Calculated properties

Cd3Hg2S4Se in R3m, (11-20) surface, 6.4 Å film by DFT (PBE) → ionization potential (IP) 5.72 eV
vacancy-ordered double perovskite Cs2SnCl6 in Fm-3m, (111) surface, 6.2 Å film by revTPSS → ionization potential (IP) 6.88 eV
monoclinic In<sub>4</sub>P<sub>2</sub>AsSb in Cm, (010) surface, thickness t = 6.6 Å by DFT (PBE) → ionization potential (IP) 4.96 eV
trigonal MoSeTe in P3m1, atomically thin sheet, 3L by DFT-LDA (remark: doubtful) → ionization potential (IP) 5.17 eV
hexagonal LiBaBi in P-62m, (10-10) surface, thickness t = 7.3 Å by revTPSS → ionization potential (IP) 2.71 eV
HfS<sub>2</sub>, atomically thin sheet by HSE06 hybrid DFT → ionization potential (IP) 6.91 eV
Cd3ZnSe2Te2 in Cm, (010) surface, 6.6 Å film by rSCAN → ionization potential (IP) 5.75 eV
trigonal Ga<sub>2</sub>AlPAs<sub>2</sub> in P3m1, (11-20) surface, thickness t = 8.0 Å by DFT (PBEsol) → ionization potential (IP) 5.25 eV
monoclinic MgSiO<sub>3</sub> in C2/m, (100) surface, thickness t = 18.5 Å by DFT (PBEsol) → ionization potential (IP) 7.75 eV
In2SeS in Pmn21, (100) surface, 8.2 Å film by r2SCAN meta-GGA → ionization potential (IP) 5.98 eV
rhombohedral GaAlSb<sub>2</sub> in R3m, (11-20) surface, thickness t = 8.8 Å by r2SCAN meta-GGA → ionization potential (IP) 4.94 eV
rhombohedral AlBAs<sub>2</sub> in R3m, (11-20) surface, thickness t = 9.1 Å by HSE06 hybrid DFT → ionization potential (IP) 5.32 eV
alpha-HfNBr, atomically thin sheet, 2L by PBE+D3(BJ) → ionization potential (IP) 6.10 eV
HfO2 in P42/nmc, (100) surface, 9.0 Å film by DFT (PBEsol) → ionization potential (IP) 5.08 eV
MgO, (001)-oriented film, thickness ~10 Å, Ge replacing the outermost Mg atoms by DFT (PBEsol) → ionization potential (IP) 5.07 eV
zinc-blende GaAs in F-43m, (110) surface, thickness t = 14.3 Å by HSE06@PBE → ionization potential (IP) 5.26 eV; vs lab value: ionisation energy = 5.5 eV (zinc blende, single crystal, (110) face, cleaved in UHV)
WS2, neutral W vacancy in a sheet, 36-atom cell by DFT (PBEsol) → ionization potential (IP) 5.63 eV
low cristobalite (SiO<sub>2</sub>), (001) surface, thickness t = 7.0 Å by HSE06@PBE → ionization potential (IP) 9.48 eV; vs lab value: SiO2 (amorphous): ionisation energy = 9.4 eV
monoclinic HfSSe in P2<sub>1</sub>/m, atomically thin sheet, 2L by r2SCAN meta-GGA → ionization potential (IP) 6.08 eV
orthorhombic MgAu<sub>2</sub>SiS<sub>4</sub> in Pmn2<sub>1</sub>, atomically thin sheet, 2L by optB86b-vdW → ionization potential (IP) 5.47 eV
orthorhombic GaAlP<sub>2</sub> in Pmn2<sub>1</sub>, (100) surface, thickness t = 3.8 Å by HSE06@PBE → ionization potential (IP) 6.40 eV
AgGaSeTe in P3m1, (11-20) surface, 3.8 Å film by DFT (PBEsol) → ionization potential (IP) 5.72 eV
α-SnO in P4/nmm, sheet, 2 layers by r2SCAN+D3(BJ) → ionization potential (IP) 4.69 eV; vs lab value: SnO (P4/nmm): ionisation energy = 4.65 eV (film, p-type, measured in air, photoelectron spectroscopy in air)
InTe in I4/mcm, (101) surface, 5.4 Å film by DFT (PBEsol) → ionization potential (IP) 4.64 eV
triclinic ScTaO<sub>4</sub> in P-1, (010) surface, thickness t = 15.3 Å by revTPSS → ionization potential (IP) 3.49 eV
tetragonal MgPbO<sub>2</sub> in P4/nmm, (100) surface, thickness t = 6.4 Å by DFT (PBE) → ionization potential (IP) 5.51 eV
trigonal Al<sub>2</sub>NP in P3m1, (11-20) surface, thickness t = 8.7 Å by HSE06 hybrid DFT → ionization potential (IP) 5.54 eV
monoclinic Na<sub>2</sub>ZnHfO<sub>4</sub> in C2/m, (010) surface, thickness t = 4.7 Å by DFT (PBEsol) → ionization potential (IP) 4.04 eV
orthorhombic GeSiO<sub>4</sub> in C222<sub>1</sub>, (110) surface, thickness t = 15.2 Å by PW91 → ionization potential (IP) 8.29 eV
rhombohedral Zn<sub>2</sub>STe in R3m, (11-20) surface, thickness t = 6.1 Å by DFT (PBE) → ionization potential (IP) 5.48 eV
3C-GaP, (110) surface, thickness t = 7.8 Å by DFT (PBE) → ionization potential (IP) 5.37 eV; vs lab value: ionisation energy = 6.01 eV ((110) face)
Na2MgCl4 in Pbam, (100) surface, 13.7 Å film by HSE06@PBE → ionization potential (IP) 7.79 eV